rhombohedral BaTiO3 by HSE → calculated smallest direct gap 4.084 eV; vs measured: BaTiO3 (tetragonal, P4mm): smallest direct gap = 3.05 eV (single crystal, 298 K, from k^2 extrapolation, optical absorption edge)
rhombohedral YGa3O6 (R3, No. 146), -3% biaxial (0001) strain at constant perpendicular cell length by HSE06@PBE → calculated smallest direct gap 5.018 eV
Hf3ZrO8 (Amm2), +1.6% biaxial strain in the (100) plane, other dimensions held by PBE0@PBE → calculated smallest direct gap 7.165 eV
LaH2F (P6/mmm) by GW (G0W0@PBE) (remark: doubtful: the step to a band edge, which was taken from another method's bands, may not hold here) → calculated smallest direct gap 3.608 eV
trigonal TiO2 (P3221, No. 154), +1.6% [1-100] uniaxial strain, lateral dimensions fixed by HSE → calculated smallest direct gap 5.032 eV; vs measured: unstrained TiO2 (anatase, I41/amd): smallest direct gap = 3.98 eV (experiment quoted from earlier work)
orthorhombic GaSBr (Pmmn, No. 59), uniaxial strain ∥ [010]: -1.2% by HSE06@PBE → calculated smallest direct gap 2.216 eV
beta-Hg2MoO4, uniaxial strain ∥ [001]: +0.8% by r²SCAN+D3(BJ) → calculated smallest direct gap 2.121 eV
CsPbBr3 (Amm2) by HSE06@PBE (remark: doubtful: the k-mesh, or the interpolation on it, may be too coarse) → calculated smallest direct gap 2.550 eV